Mg3VNi4 [R-3m] (-2.4% uniaxial strain along [11-20]) was studied in SevenNet-l3i5 (machine-learned potential), where its elastic strain energy equals 2.376 meV/atom and its tension-positive uniaxial stress equals -2.233 GPa. lithium hexahydridoplatinate(IV) [Fm-3m, No. 225] (+2% uniaxial strain along [110], other dimensions held) was studied in r²SCAN, where its calculated lowest direct bandgap equals 4.822 eV. 8H-zinc sulfide [P63mc, No. 186] (+2.4% biaxial strain in the (11-20) plane) was studied in GGA-PBEsol, where its conduction-band effective mass equals 0.16 m₀. In the lab, unstrained ZnS (F-43m) shows an electron mass of 0.2 m_e (infrared cyclotron resonance in pulsed fields). Within r²SCAN+D3(BJ), Zr3S3Se2Te [Cm, No. 8] (-1.5% biaxial strain in the (001) plane) is found to have an electronic density of states near the Fermi level (within about 0.2 eV) of 0.086 states/eV per atom, an elastic strain energy of 5.308 meV/atom and a mean in-plane stress σ∥ (positive = tensile) of -2.102 GPa. Ni3Mo [P63/mmc, No. 194] was studied in PBEsol+DMFT, where its calculated energy band gap equals 0.00 eV. Hf4Co3Au [Pm] (on the lattice of Hf4Pt3Au) was studied in r²SCAN, where its mean nearest-neighbour (NN) spacing equals 2.734 angstrom and its avg. NN distance at the Co site (9 neighbors) equals 2.808 angstrom. MgBe2Zn2S5 [R3m] (-3% biaxial strain in the (10-10) plane) was studied in HSE, where its V/N equals 17.5 Å³ per atom. Within PET-OMat-S (machine-learned potential), Sr3Cd2SnGe [C2/m] is found to have an E_form of -0.47 eV/atom. Within GGA-PBEsol, Hf2SnGeO8 [Pmmn] is found to have an E_form of -2.64 eV/atom. Within HSE, IrAg2CuAl4 [P3m1] (+0.5% biaxial strain in the (0001) plane) is found to have a calculated energy band gap of 0.00 eV. Ag3SO4F [P-43m, No. 215] (-2.4% biaxial strain in the (001) plane) was studied in HLE17, where its conduction-band effective mass equals 0.51 m₀. Within GGA-PBEsol, Pt6CrV [P4/mmm, No. 123] (remark: without LO-TO splitting) is found to have a highest phonon wavenumber at q = 0 (without LO–TO splitting) of 218 cm-1. Within BLYP+D3(BJ), Zn2Ba4PNAs2 [Pm, No. 6] (-1.5% biaxial strain in the (001) plane, other dimensions held) is found to have a hole effective mass mh* harmonically averaged over directions of 0.277 m₀. MnGa4 [Im-3m] was studied in HSE (remark: not the ground state), where its V/N equals 17.4 Å³ per atom. VLiBr4 [P2/m, No. 10] (spins 120° spiral) was studied in HSE, where its total magnetic moment per atom equals 0.00 Bohr magnetons per atom. An atomically thin sheet of Ge2SeTe (+1.5% biaxial strain in its plane) was studied in PET-OMAD-S (machine-learned potential), where its elastic strain energy equals 3.098 meV/atom and its mean normal membrane stress (tension positive) equals 0.750 N/m. Within PET-OMat-S (machine-learned potential), Cu4KAs3 [P4/mmm, No. 123] is found to have an E_form of -0.09 eV/atom. Within PET-OMat-S (machine-learned potential), CoMo5Ti2 [Pmmm, No. 47] is found to have an E_form of -0.10 eV/atom. MgY2GaO [P4/mmm] was studied in HSE, where its calculated energy band gap equals 0.00 eV. Within PBEsol+DMFT, Pd5SnP [P4/mmm] is found to have a calculated energy band gap of 0.00 eV. Within GGA-PBEsol, CsHgAlF6 [P312] is found to have a V/N of 19.0 Å³ per atom. Within HSE, BaCu2TiS4 [I222] is found to have an E_form of -1.26 eV/atom. Within optB88-vdW, Cu4Ni3Co [Cmm2, No. 35] is found to have an electronic density of states near the Fermi level (within about 0.2 eV) of 1.151 states/eV per atom, a spin polarization around the Fermi energy of -60.36 % and a maximum atom-resolved spin moment of 1.499 μ_B. Within HSE, Sn3Ni2 [P-3m1, No. 164] is found to have a calculated energy band gap of 0.00 eV. Ni3Co3Ga2 [Pmmm] (+3.6% biaxial strain in the (001) plane) was studied in GGA-PBEsol, where its length of lattice vector a equals 3.585 angstrom, its b equals 3.742 angstrom, its cell length c equals 6.724 angstrom, its density equals 9.063 g cm⁻³, its mean nearest-neighbour (NN) spacing equals 2.447 angstrom and its shortest center-to-vertex distance in the Ga coordination polyhedron equals 2.450 angstrom. Within GGA-PBEsol, CuNiLaSi2 [P4/nmm, No. 129] (+1.5% biaxial strain in the (001) plane) is found to have a V/N of 16.4 Å³ per atom. 4H-tin disulfide (at 8 GPa) was studied in HSE06+D3(BJ), where its threshold energy for strong absorption (10 per micrometer) equals 3.114 eV, its 589 nm reflectivity equals 25.10 %, its refractive index n (λ = 589 nm) equals 3.008, its k (589 nm) equals 0.001, its refractive index n (λ = 193 nm) equals 3.190 and its k (193 nm) equals 2.039. When SnS2 (P-3m1) at ambient pressure is measured, the refractive index is 2.16 (along c). Within GGA-PBEsol, FeKSe2 [C2/c, No. 15] (+1.5% biaxial strain in the (001) plane) is found to have a hole effective mass mh* harmonically averaged over directions of 0.972 m₀, a maximum atom-resolved spin moment of 2.707 μ_B, an elastic strain energy of 1.183 meV/atom and a mean in-plane stress σ∥ (positive = tensile) of 0.542 GPa. As measured, unstrained FeKSe2 (C2/c) has an ordered moment of 3 μB (powder, for Fe, neutron diffraction). Ni4Cu3W [I4/mmm, No. 139] was studied in EAM (force field), where its V/N equals 11.7 Å³ per atom. Fe3CrHf4 [P4/mmm, No. 123] was studied in GGA-PBEsol, where its density equals 12.66 g cm⁻³, its mean nearest-neighbour (NN) spacing equals 2.700 angstrom, its length of lattice vector a equals 3.120 angstrom, its cell length c equals 12.58 angstrom and its avg. NN distance at the Hf site (8 neighbors) equals 2.709 angstrom. Within GGA-PBEsol, cesium tetrachloromanganate(II) [I4/mmm, No. 139] (remark: not the ground state) is found to have an E_form of -1.68 eV/atom. Measurements on Cs2MnCl4 (phase not stated) find a formation enthalpy of -333.8 kcal/mol (298 K, solution calorimetry). Ta2Si3 [C2/m, No. 12] was studied in MACE-MPA-0 (machine-learned potential), where its V/N equals 15.0 Å³ per atom.